Computed values

α-MgH2 (P42/mnm, #136); r2SCAN; computed smallest direct gap: 5.264 eV
C7H6ClN3O4S2 (P1), +1.5% biaxial strain in the (001) plane; LDA (remark: doubtful); mean electron mass: 4.98 m_e
Sn3S5Te (P3m1); rev-vdW-DF2; volume: 24.4 Å³/atom
vacancy-ordered double perovskite Cs2TeBr6 (Fm-3m, #225), uniaxial ε_[001] = +1.5%, ε⊥ = 0; PET-MAD-S 1.6 (machine-learned potential); energy relative to the unstrained cell: 0.407 meV/atom; uniaxial stress, positive in tension: 0.247 GPa
beta1-UK2F6; mBEEF (remark: doubtful: it includes the strain energy of another functional's geometry); energy of formation: -3.51 eV/atom
tetragonal MoW4Nb3 (P4/mmm, #123), under uniaxial strain of -3% in the [110] direction; vdW-DF-C09; density of states within about 0.2 eV of the Fermi level: 0.481 states/eV per atom
tetragonal TaCuF6 (P42/mcm, #132); DD-r2SCANH; computed band gap: 4.50 eV
HfRh4Zn2Si (P4/mmm); r2SCAN+SOC; density of states within about 0.2 eV of the Fermi level: 0.205 states/eV per atom
BaMg2P2O8 (P-3); HSE06; energy of formation: -2.91 eV/atom
cubic OsGe (P213, #198); PBEsol; energy of formation: 0.07 eV/atom
Ba2SrRhSe6 (Fm-3m); PBEsol+SOC; net moment: 0.02 μB/atom
C2H3P (Cmc21); RS-DDH+SOC; computed smallest direct gap: 6.188 eV
Si2N2O (Cmc21); M08-HX; computed band gap: 8.27 eV
monoclinic PtPd4Se (C2/m, #12); PBEsol+DMFT; largest lasting moment of a d shell in the paramagnet: 0.049 μB; largest instantaneous moment of a d shell: 0.725 μB; mass enhancement of the quasiparticles: 1.064
triclinic Pb3MgTeS2Se (P1, #1); vdW-DF-cx; computed band gap: 0.71 eV
monoclinic BiSrO3, under biaxial strain of +3% in the (010) plane; r2SCAN-L; hole mass (harmonic mean over directions): 1.104 m_e; median energy of the optical transitions: 3.070 eV; energy relative to the unstrained cell: 14.50 meV/atom; mean in-plane stress, positive in tension: 4.957 GPa
orthorhombic CO2 (Pbcn, #60); HSE06+D3; density: 1.541 g/cm³; mean distance to the nearest neighbour: 1.162 Å; lattice constant a: 4.897 Å; lattice constant b: 6.466 Å; lattice constant c: 5.989 Å; shortest distance from C to another atom: 1.162 Å; vs experiment: CO2 (dry ice, Pa-3): density = 1560 kg/m³, or 1.56 g/cm³
trigonal GaSiO3 (P-31m, #162); PBEsol; hole mass (harmonic mean over directions): 0.575 m_e; shear modulus (Hill average): 74.48 GPa; Young's modulus (Hill average): 191.6 GPa; elastic constant C11: 350.9 GPa; elastic constant C12: 102.0 GPa
triclinic C8H5ClN4 (P-1, #2), external pressure of 3 GPa; HSE06+D3(BJ) (remark: doubtful: the cell isn't fully relaxed); volume: 9.4 Å³/atom; vs experiment: C8H5ClN4 (P-1) at ambient pressure: volume = 11.48 Å³/atom (187 K, diffraction)
Pt (R-3m); EAM (force field); volume: 15.2 Å³/atom; vs experiment: Pt (Fm-3m): volume = 15.09 Å³/atom (diffraction)
monoclinic GeSi4C5 (Cm, #8); GFN1-xTB (tight binding); bulk modulus: 197 GPa
orthorhombic AgTeS2 (Pmn21, #31); PBEsol; lowest optical phonon at the zone centre (negative if imaginary): 34.52 cm⁻¹
triclinic C12H36Cl12O6S6Tc3 (P-1, #2), external pressure of 3 GPa; PBEsol+SOC; largest spin moment on one atom: 2.251 μB; largest orbital moment on one atom, in size: 0.035 μB
orthorhombic AuPd4Fe (Pmmm, #47), parallel spin configuration; r2SCAN; largest spin moment on one atom: 3.518 μB